DFT results

Crystal, Symmetry, System, Functional, Remark, Result, expt.
NbSi5C6, P3m1, -, GFN1-xTB (tight binding), without LO-TO splitting, maximum zone-center phonon frequency (no LO-TO splitting) 821 cm-1, -
MgNiFe4O8, R3m, -2.4% biaxial strain in the (0001) plane, DFT (r2SCAN), not the ground state, net magnetic moment μ 1.57 μB per atom, "MgNiFe4O8 (alloy, Fd-3m): saturation moment per atom = 0.2132 μB (nanostructure, 5 K, SQUID saturation magnetization)"
K2Al3Ga3, R3m, on the lattice of K2In3Ga3, DFT-PBEsol, -, mean nearest-neighbour distance 2.855 Å; mean distance d_avg of the 14 nearest atoms from the Al site 3.415 Å, -
diamond cubic Si, Fd-3m, -, DFT (LDA), -, Voigt–Reuss–Hill shear modulus 63.68 GPa; VRH Young's modulus 156.0 GPa; elastic stiffness coefficient c11 160.2 GPa; elastic stiffness coefficient c12 61.40 GPa; elastic stiffness coefficient c44 75.49 GPa, "shear modulus = 66.2 GPa, Young's modulus = 165 GPa, C11 = 165.64 GPa (diamond, single crystal), C12 = 63.9 GPa (diamond cubic, single crystal, 300 K, picosecond acoustics phonon imaging), C44 = 79.62 GPa (diamond, 298 K, p-type, 410 ohm cm, ultrasound)"
La2PdCoSi4, Amm2, -, DFT-PBEsol, -, V/N 18.4 A^3/atom, -
Al2Rh4NbTi, #25, -, DFT-PBEsol, -, density of states N(E) averaged over approximately E_F ± 0.2 eV 0.717 states/eV per atom, -
PbSi2N4, #9, -, PET-OMAD-S (machine-learned potential), -, E_f -0.27 eV atom⁻¹, -
half-Heusler CoTiAs, -, -, DFT-PBEsol, -, static dielectric constant 29.1, -
AlMoTi2C2, #186, -3% equibiaxial strain in (11-20), DFT (r2SCAN), -, V/N 11.9 A^3/atom, -
AlInPSb, #25, +1% equibiaxial strain in (001), revPBE+D3(BJ), without LO-TO splitting, maximum zone-center phonon frequency (no LO-TO splitting) 379 cm-1, -
WTaTiSi6, #3, +3% strain applied along the [001] axis, SCAN, -, density of states N(E) averaged over approximately E_F ± 0.2 eV 0.332 states/eV per atom, -
InScN2, P3m1, at 6 GPa, DFT-PBE, -, a-axis length 3.531 Å; lattice constant c 5.425 Å; density ρ 5.324 g/cm3; mean nearest-neighbour distance 2.104 Å; mean distance d_avg of the 4 nearest atoms from the Sc site 2.096 Å, -
4H-SiC, -, -2.4% equibiaxial strain in (0001), DFT (r2SCAN), -, reciprocal of the direction-averaged inverse hole effective mass 0.686 m_e, "unstrained SiC (4H, P63mc): hole mass = 1 m_e (300 K)"
Al5InN6, #157, -, PBEsol+D3, -, E_f -1.43 eV atom⁻¹, -
Si3CGe2, #156, -, r2SCAN+SOC, -, E_f 0.32 eV atom⁻¹, -
γ-Ge3N4, -, -, HSE06@PBE, -, computed minimum direct energy gap 3.139 eV, -
W2NbHfSi4, #25, -, PET-OMat-S (machine-learned potential), -, frequency of the lowest Γ-point optical mode (negative values denote imaginary frequencies) 44.47 cm-1, -
VCsSiO4, #173, -, PBE+U, -, net magnetic moment μ 0.29 μB per atom, -
BaSnGe3O9, P-6c2, at 8 GPa, DFT-PBEsol, -, volume change -6.688 %, -
Zn3CdMg2O6, #8, +1% equibiaxial strain in (001), DFT-PBEsol, doubtful, reciprocal of the direction-averaged inverse hole effective mass 0.646 m_e, -
MnFeCo6, P4/mmm, -, DFT-PBEsol, doubtful, V/N 10.4 A^3/atom, -
PtIrW2, #25, +1% strain applied along the [010] axis, MACE-MPA-0 (machine-learned potential), -, energy difference ΔE with respect to the unstrained lattice 2.219 meV per atom; tension-positive uniaxial stress 4.632 GPa, -
TiSnPb2O6, #123, -, mBJ, doubtful, reciprocal of the direction-averaged inverse hole effective mass 0.584 m_e, -
α-Ga, -, -, DFT-PBEsol, -, a-axis length 4.525 Å; lattice constant c 4.446 Å; density ρ 6.078 g/cm3; mean nearest-neighbour distance 2.477 Å, "a = 4.523, b = 7.661, c = 4.524 Å (diffraction, on the paper's own axes), density = 5.91 g/cm³ (complex, 298 K)"